Simulation summary

crystal & symmetry & case & theory & mean atomic volume [Å3/atom] & experiment \\
\hline
Mg2HgZnS4 & P3m1 & at 4 GPa & PBEsol & 21.1 & - \\
chalcopyrite CuBSe2 & I-42d & +1% biaxial strain in the (001) plane & r²SCAN & 17.0 & - \\
Cs2K2OCl2 & I4/mmm & - & vdW-DF-C09 & 30.5 & - \\
Cu2SiSeS3 & P1 & - & PET-OMAD-S (machine-learned potential) & 18.6 & - \\
L12 Ni3Fe & Pm-3m & - & r2SCAN+rVV10 & 10.7 & volume 11.14 Å³/atom (diffraction) \\
CdZn2SeS2 & Cc & - & Stillinger-Weber (force field) & 22.5 & - \\
Ni4NbWAl6 & C2/m & - & PET-OMat-S (machine-learned potential) & 13.6 & - \\
Ac4N2Te3 & C2/m & - & HSE06 & 32.0 & - \\